Simulation summary

| compound | space group | case | functional | remark | result | measured |
|---|---|---|---|---|---|---|
| Li2Se2V | P-4m2 | - | HSEsol | - | maximum site-projected spin moment 2.602 Bohr magnetons | - |
| α-cristobalite silica | P41212 | +2% uniaxial strain along [110], other dimensions held | HSE06@PBE | - | calculated minimum direct band gap 7.352 eV | unstrained SiO2 (P42/mnm): optical gap 8.75 eV (single crystal, 290 K, optical absorption threshold) |
| Al4Co2Pt | Cm | - | DFT-PBEsol | - | calculated bandgap energy 0.0 eV | - |
| BrF6Na | R-3 | - | PBE0@PBE | - | calculated bandgap energy 5.6 eV | - |
| CuIn | P4/mmm | - | DFT-PBEsol | - | average volume per atom 17 Å³/atom | - |
| Hg2Te3Zn | Imm2 | +1.5% biaxial strain in the (010) plane, other dimensions held | Stillinger-Weber (force field) | without LO-TO splitting | maximum zone-center phonon frequency (no LO-TO splitting) 251 cm-1 | - |
| cubic hafnium pyrovanadate | Pa-3 | +2.4% biaxial strain in the (111) plane, other dimensions held | DFT-PBEsol | - | calculated bandgap energy 2.5 eV | - |
| NaAgSe | P4/nmm | +0.75% biaxial strain in the (001) plane | DFT (r2SCAN) | - | total energy per atom referenced to zero strain 0.631 meV/atom; ⟨σ∥⟩ (tension positive) 0.497 GPa | - |
| Ge2Bi2Te5 | Cm | -1.6% biaxial strain in the (001) plane | PET-OMat-S (machine-learned potential) | - | average volume per atom 33 Å³/atom | - |
| AgNaO | P-43m | - | SevenNet-l3i5 (machine-learned potential) | - | highest Γ-point phonon frequency of the simulation cell 334.3 cm-1; total energy with respect to the F-43m-ordered phase -36.57 meV/atom | - |
| cadmium chloride | R-3m | +0.75% uniaxial strain along [1-100] | DFT (LDA) | - | average volume per atom 23 Å³/atom | unstrained CdCl2 (R-3m): volume 24.94 Å³/atom (diffraction) |
| rutile niobium dioxide | - | - | DFT (r2SCAN) | - | mean density of states in a window of roughly ±0.2 eV centred on EF 0.455 states/eV per atom | - |
| Ba3O9Ti2Zr | Amm2 | - | DFT-PBE | - | electron band mass 0.84 m0 | - |
| titanium dioxide | P6222 | - | DFT (LDA) | - | lowest optical-branch frequency at the BZ center (negative for an imaginary mode) -30.68 cm-1 | - |
| FeCoPtNi | Pmmm | +2% biaxial strain in the (001) plane, other dimensions held | PET-OMat-S (machine-learned potential) | - | total energy per atom referenced to zero strain 12.52 meV/atom; ⟨σ∥⟩ (tension positive) 7.688 GPa | - |
| Na2O3Sn2 | R-3m | - | SevenNet-0 (machine-learned potential) | - | bulk elastic modulus 28 GPa | - |